Computed values

Compound & Symmetry & System & Theory & Remark & Result & experiment \\
\hline
Heusler ScPd2Sn & Fm-3m & - & GGA-PBEsol & - & V/N 17.1 Å³/atom & volume = 17.19 Å³/atom (diffraction) \\
AsP4 & Cmc21 & - & HSEsol & - & E_form 0.00 eV atom⁻¹ & - \\
In2SiTe & I-42d & temperature: 300, bands: hse06, carriers: electrons, doping: 19 & AMSET without the carriers' screening of phonons (r2SCAN's bands fitted to HSE06's, with spin-orbit coupling) & - & n-type carrier mobility at 300 K computed with AMSET 2055 cm²/(V s); AMSET electron mobility along the second-best axis at 300 K 2056 cm²/(V s); ratio of POP to total scattering rate for electrons in the pristine crystal at T = 300 K 95 %; 1/τ_POP (electrons, pure crystal, 300 K) 10.5 per ps; AMSET-calculated mobility at 300 K for an electron concentration of 10¹⁹ cm⁻³ 819 cm²/(V s); electrical conductivity at an electron concentration of 10¹⁹ cm⁻³ and 300 K (AMSET) 1312 S/cm & - \\
CsSrAsO3 & P2_13, cubic & temperature: 300 & Boltzmann equation in the hybrid HSE06 & - & orientationally averaged κ_ph at T = 300 K from the BTE with HSE06 force constants 0.62 W/m-K; smallest eigenvalue of κ_lat (HSE06, phonon BTE, T = 300 K) 0.62 W/m-K; κ_L anisotropy (max/min) at 300 K from the HSE06 phonon BTE 1.00; average phonon broadening relative to mode frequency at 300 K from the BTE with the HSE06 hybrid functional 4.75 %; HSE06 BTE fraction of phonon thermal conductivity arising from intermode tunneling at 300 K 28.29 % & - \\
CoIrSe3 & P2_1/c, monoclinic & (001) facet, no spin & r2SCAN+rVV10 & - & specific surface energy 0.94 J/m^2 & - \\
IrPd6Ge & Fm-3m, cubic & - & r2SCAN meta-GGA & - & net magnetic moment μ 0.00 Bohr magnetons per atom & - \\
Sc3ZnO & Pm-3m & spin-orbit: if heavy & r2SCAN with the coupling to phonons & - & Sommerfeld constant from r2SCAN with any spin-orbit coupling correction included 5.99 mJ/(mol K²) & - \\
GeO2 & Pbca, orthorhombic & - & r2SCAN meta-GGA & - & V/N 9.7 Å³/atom & GeO2 (P42/mnm): volume = 9.21 Å³/atom (diffraction) \\
Pb4AsP3 & R-3, rhombohedral & - & r2SCAN+rVV10 & - & compression modulus 18 GPa & - \\
Si(SeO3)2 & Pa-3, cubic & (111) facet & r2SCAN+rVV10 & - & E_vac − E_VBM 8.53 eV & - \\
LaPaO4 & I4_1/amd, tetragonal & - & r2SCAN meta-GGA & - & compression modulus 194 GPa & - \\
LaCuW2O8 & P-1, triclinic & - & HSE06 hybrid DFT & - & calculated VBM–CBM gap 2.70 eV & - \\
Fe2AlB2 MAB phase & - & - & r2SCAN meta-GGA & - & mass density 5.88 g/cm^3; energy relative to the most stable decomposition products 5 meV atom⁻¹; cohesive energy E_c 5.37 eV atom⁻¹; density of states at the Fermi level 0.13 per eV per atom & - \\
InGa7Se11 & P1 & - & r2SCAN+rVV10 & - & mass density 5.04 g/cm^3; energy relative to the most stable decomposition products 24 meV atom⁻¹; cohesive energy E_c 3.47 eV atom⁻¹ & - \\
AlTiO3 & R32, rhombohedral & - & r2SCAN meta-GGA & the magnetic order is undecided & maximum on-site magnetic moment 0.66 μ_B; saturation magnetic polarisation J_s 0.25 T; absolute value of the spin polarization at E_F 100 %; lowest energy among non-FM spin configurations, referenced to FM -0.9 meV per magnetic atom & - \\
Na4Ba5Pb2Sb4 & P-3m1, trigonal & - & optB86b-vdW & - & E_form -0.80 eV atom⁻¹ & - \\
NaCaCu2Sb2 & P4mm, tetragonal & - & r2SCAN+rVV10 & - & mass density 5.46 g/cm^3; cohesive energy E_c 3.37 eV atom⁻¹; density of states at the Fermi level 0.269 per eV per atom & - \\
Li2MgZnAs2 & P-4m2, tetragonal & - & r2SCAN meta-GGA & - & E_form -0.75 eV atom⁻¹ & - \\
Tl2InTaSe4 & I-42m, tetragonal & - & r2SCAN+rVV10 & - & modulus of rigidity 9 GPa; Young's modulus E 23 GPa & - \\
Rb2RaCu & P-3m1 & - & r2SCAN meta-GGA & - & net magnetic moment μ 0.00 Bohr magnetons per atom & - \\
MgMoB4 & P6/mmm, hexagonal & spin-orbit: if heavy & isotropic Eliashberg theory in r2SCAN & - & isotropic Eliashberg T_c 0.2 K & - \\
SnP & R3m, rhombohedral & - & TASK & - & calculated VBM–CBM gap 0.42 eV & - \\
MgNi2O4 & P4_122, tetragonal & - & r2SCAN+U & - & mass density 4.92 g/cm^3; energy relative to the most stable decomposition products 40 meV atom⁻¹ & - \\
Si11As7 & P2/m, monoclinic & temperature: 300 & r2SCAN meta-GGA & - & c-axis phonon thermal conductivity κ_ph at T = 300 K (Boltzmann transport equation, r²SCAN meta-GGA) 13.80 W/m-K & - \\
CdAlSbSe & R3m, rhombohedral & - & r2SCAN+rVV10 & - & modulus of rigidity 23 GPa; Young's modulus E 61 GPa & - \\
Sr4TiTa3O12 & Cmmm, orthorhombic & (010) facet & r2SCAN meta-GGA & - & specific surface energy 1.31 J/m^2 & - \\
ScGe3Te6 & P312, trigonal & - & r2SCAN meta-GGA & - & E_form -0.39 eV atom⁻¹ & - \\
Tl2CuCdScTe4 & R3m & temperature: 300 & r2SCAN meta-GGA & - & lattice thermal conductivity along the most conductive direction at 300 K (BTE, r2SCAN) 0.85 W/m-K; direction-averaged phonon thermal conductivity of the isotopically pure crystal at 300 K from the Boltzmann transport equation with r2SCAN 0.66 W/m-K; four-phonon scattering rate of heat-carrying phonons normalized to their total rate at 300 K (Boltzmann equation, r2SCAN functional) 20.8 %; thermal-conductivity-weighted median phonon mean free path at 300 K from r2SCAN BTE calculations 3.9 nm; lattice contribution to the thermal conductivity along a at 300 K (Boltzmann transport, r2SCAN functional) 0.85 W/m-K; κ_lat,b (300 K, BTE, r2SCAN) 0.85 W/m-K & - \\
breathing pyrochlore CuInCr4S8 & - & - & r2SCAN meta-GGA & - & maximum on-site magnetic moment 2.70 μ_B; saturation magnetic polarisation J_s 0.00 T; lowest energy among non-FM spin configurations, referenced to FM -5 meV per magnetic atom & ordered moment = 2.54 μB (A-site ordered spinel (breathing pyrochlore), for Cr, 2 K, powder neutron diffraction) \\
HgSiSe3 & C222_1, orthorhombic & - & r2SCAN meta-GGA & - & calculated VBM–CBM gap 1.54 eV & - \\
As2S3 & P63 & temperature: 600, bands: hse06, doping: 21 & r2SCAN's bands fitted to HSE06's (with spin-orbit coupling) & - & band gap E_g used in the calculation (HSE06 including spin–orbit interaction, overlap counted as negative) 1.91 eV & - \\
Ba16Ga8TaNb7O48 & I4mm & - & r2SCAN meta-GGA & - & calculated VBM–CBM gap 3.06 eV & - \\